Calculations on orthorhombic V-W compound VW (Cmmm) with DFT-LDA (remark: doubtful: it includes the strain energy of another functional's geometry) yield an energy of formation of -0.1 eV/atom.
With HSE06@PBE, we obtain for the (11-20) surface plane of rhombohedral AsGaInP (R3m) (6.2 Å film) an ionization energy of 5.5 eV.
With PBE+rVV10L, we obtain for the (001) surface plane of pyrite-type CdS2 (Pa-3) (12.6 Å film) (remark: doubtful: the k-points may have missed a band edge, or a crossing of bands) a calculated band gap of 1.3 eV.
With DFT-LDA, we obtain for Ti2ReB2 (P4/mbm) a density of states within about 0.4 eV of the Fermi level of 0.297 states/eV per atom.
With DFT (PBEsol), we obtain for jervisite (NaO6ScSi2) a volume of 11 Å³/atom. Experiment gives it a volume of 11.38 Å³/atom (diffraction).
With DFT (PBE), we obtain for monoclinic FeMoSi2 (iron molybdenum silicide) (P21) a density of states within about 0.2 eV of the Fermi level of 0.755 states/eV per atom, a spin polarisation near the Fermi level of 1.20 % and a largest spin moment on one atom of 0.656 μB.
Calculations on neutral Hf_{Zr} (site 1 of 3) in rhombohedral C3HfNZr3 (R3m) (32-atom cell, from the pure elements) with PET-OMat-S (machine-learned potential) yield a defect formation energy of -0.2 eV.
Calculations on neutral V_{Mg} (site 2 of 2) in monoclinic ordered Mg0.75Zn0.25O (C2/m) (32-atom cell) with DFT (PBEsol) yield a mean outward shift of the defect site's first shell of neighbours of 0.148 Å and a largest shift of a host atom of 0.158 Å.
With DFT (PBEsol), we obtain for the (10-10) surface plane of trigonal VMoO2 (vanadium molybdenum oxide) (P-3m1) (4.7 Å film) (remark: doubtful: the cells may differ in a second way, such as a distortion that only some of them made, so their differences needn't come from the stated change) a density of states within about 0.2 eV of the Fermi level of 0.416 states/eV per atom.
Calculations on a two-dimensional (2D) nanosheet of ordered InTe0.5Se0.5 with DFT (PBE) yield an ionization energy of 5.2 eV.
Calculations on a two-dimensional (2D) nanosheet of tetragonal germanium disulfide (P42/nmc) (1 layer) with PBE+D3(BJ) yield a hole mass (harmonic mean over directions) of 0.690 m_e.
With DFT (PBEsol), we obtain for the (001) surface plane of orthorhombic nickel monoboride (Cmcm) (7.4 Å film) a surface energy of 2.8 J/m2.
With PBE+D3(BJ), we obtain for a two-dimensional (2D) nanosheet of orthorhombic ordered NbS1.5Te0.5 (Pmn21) (3 layers) a cleavage energy of 0.6 J/m2.
With DFT (PBEsol), we obtain for neutral V_{Ga} in calcite-type gallium borate (40-atom cell) a mean outward shift of the defect site's first shell of neighbours of 0.127 Å and a largest shift of a host atom of 0.144 Å.
Calculations on the (001) surface of epsilon-FeSi (P213) (20.0 Å film) with AM05 (remark: doubtful) yield a work function of 4.4 eV.
With bond-order (force field), we obtain for cubic ordered CdTe0.75Se0.25 (P-43m) a volume of 32 Å³/atom.